PBE0 predicts that cubic tin(II) telluride (remark: negative for an imaginary frequency, so the structure is unstable in this method) has a ν<sub>TO</sub>(Γ) of -65.0 cm⁻¹. In the lab, it shows a zone-centre TO phonon of 3.2 meV (rock salt, 4 K).

vdW-DF-cx predicts that MoNa<sub>3</sub>O<sub>4</sub>Cl (space group #129) has a calculated minimum direct band gap of 4.38 eV.

revPBE gives alpha-gallium trifluoride an atomic volume of 13.2 Å³ per atom. In experiments on it, the volume is 11.77 Å³/atom (293 K, diffraction).

LAK predicts that β-germanium(IV) sulfide has a unit-cell parameter a of 6.851 Å, a unit cell dimension b of 16.422 Å, a c-axis lattice parameter of 11.693 Å and a crystallographic angle β of 91.21 deg. Measurements on it find a = 6.695, b = 16.037, c = 11.423 Å (monoclinic layered, single crystal, 300 K, single-crystal X-ray diffraction, on the paper's own axes).

BEEF-vdW predicts that half-Heusler NiYSb has a formation energy per atom of -0.88 eV/atom.

optB88-vdW gives Pb<sub>2</sub>RbCl<sub>5</sub> (space group #14) a formation energy per atom of -1.64 eV/atom.

DFT (LDA) gives titanium oxybromide (space group #59) a unit-cell parameter a of 3.300 Å, a unit cell dimension b of 3.960 Å and a c-axis lattice parameter of 7.712 Å. Measurements on it find a = 3.487, b = 3.787, c = 8.529 Å (diffraction, on the paper's own axes).

AM05 gives Pt<sub>3</sub>Tm (space group #221) a unit-cell parameter a of 4.022 Å. When it is measured, a = 4.042 Å (ordered Cu3Au type).

r2SCAN+rVV10 predicts that GdK<sub>3</sub>F<sub>6</sub> (space group #14) has a calculated band gap of 6.32 eV.

RPBE gives α-BiB3O6 (space group C2) (remark: it relaxed far from the starting structure) a second-order elastic constant C<sub>33</sub> of 117 GPa, a second-order elastic constant C<sub>44</sub> of 7.1 GPa and a second-order elastic constant C<sub>66</sub> of 61.6 GPa.

LAK predicts that C15 Pt<sub>2</sub>La has an atomic volume of 20.9 Å³ per atom. Experimentally, it has a volume of 19.63 Å³/atom (diffraction).

r2SCAN with independent particles and HSE06's gap, at long wavelengths gives rutile titania (space group #136) (on the r2SCAN structure) a refractive index of 2.45 and a birefringence δ of 0.185. Experimentally, it has a refractive index of 2.76 (rutile, powder) and a size of the birefringence of 0.29 (rutile, at 589 nm, uniaxial positive).

BEEF-vdW predicts that Tl3VS4 (space group I-43m) has a formation energy per atom of -0.67 eV/atom.

LAK predicts that ZnCr2O4 (space group Fd-3m) (remark: without LO-TO splitting) has a maximum zone-center phonon frequency (no LO-TO splitting) of 676 cm⁻¹. Measurements on it find a highest zone-centre phonon of 688 cm⁻¹ (cubic spinel, single crystal, 300 K, Raman scattering).

HSEsol gives Pr<sub>2</sub>Te<sub>4</sub>O<sub>11</sub> (space group #15) an atomic volume of 15.2 Å³ per atom. Measurements on it find a volume of 14.89 Å³/atom (diffraction).

rVV10 gives rock-salt RbBr (space group Fm-3m) an effective isotropic shear modulus μ of 7.36 GPa, an effective isotropic Young modulus Y of 19.2 GPa, an isotropic Poisson's ratio of 0.302, a second-order elastic constant C<sub>11</sub> of 41.2 GPa, a second-order elastic constant C<sub>12</sub> of 3.6 GPa and a second-order elastic constant C<sub>13</sub> of 3.6 GPa. When RbBr (Fm-3m) is measured, the shear modulus is 6.35 GPa (rock salt, single crystal, 300 K, Hill average of measured single-crystal constants, ultrasonic pulse), the Young's modulus is 16.71 GPa (NaCl structure, polycrystal, 298 K, Voigt-Reuss-Hill average of single-crystal constants, from single-crystal elastic constants), the Poisson's ratio is 0.29 (polycrystal, 298 K), the C11 is 31.52 GPa (cubic, single crystal, 300 K) and the C12 is 4.93 GPa (single crystal, 300 K).

r2SCAN+rVV10 gives fcc calcium an atomic volume of 42.7 Å³ per atom. Experimentally, Ca (Fm-3m) has a volume of 43.63 Å³/atom (299 K, diffraction).

DFT-PBEsol gives matlockite-type bismuth oxide iodide an atomic volume of 24.6 Å³ per atom. Measurements on it find a volume of 24.16 Å³/atom (diffraction).

BEEF-vdW predicts that EuLi<sub>2</sub>GeS<sub>4</sub> (space group #121) has an atomic volume of 21.3 Å³ per atom.

r2SCAN+rVV10 predicts that 2H-WSe2 (space group P63/mmc) has a maximum phonon frequency at Γ with the non-analytical term correction of 310 cm⁻¹.

vdW-DF3-opt2 predicts that PdSe (space group P42/mbc) has a unit-cell parameter a of 11.691 Å and a c-axis lattice parameter of 7.053 Å. Experimentally, PdSe (P42/mbc) has a = 11.565, c = 6.998 Å.

PBE+D3 predicts that CuPbAsS<sub>3</sub> (space group #31) has an optical dielectric constant of 10.3.

r2SCAN+D3 gives xenotime holmium orthophosphate a formation energy per atom of -3.37 eV/atom. When it is measured, the formation enthalpy is -1972 kJ/mol (powder, 298.15 K, oxide-melt solution calorimetry).

r2SCAN+rVV10 gives frohbergite (iron ditelluride) a calculated band gap of 0.41 eV. Experimentally, it has a band gap of 0.92 eV (marcasite, polycrystal, thermal gap, from data above 600 K).